{"formula": "hexagonal CuLaO2", "sg": "P6_3/mmc", "case": "-0.5% biaxial strain in the (0001) plane", "expt.": "unstrained CuLaO2 (R-3m): volume 18.10 Å³/atom (diffraction)", "xc": "r2SCAN", "volume [A^3/atom]": 18.0}
{"formula": "monoclinic Li2Na2O4Sn", "sg": "C2/m", "xc": "r2SCAN", "remark": "doubtful", "hole eff. mass (directional harmonic avg.) [m₀]": 1.784}
{"formula": "Ag2HfSe3", "sg": "Imm2", "xc": "HSE06", "remark": "doubtful: it includes the strain energy of another functional's geometry", "formation energy from the elements [eV atom⁻¹]": -0.74}
{"formula": "orthorhombic HfPdSi", "sg": "Pnma", "xc": "LDA", "remark": "doubtful: it includes the strain energy of another functional's geometry", "formation energy from the elements [eV atom⁻¹]": -1.03}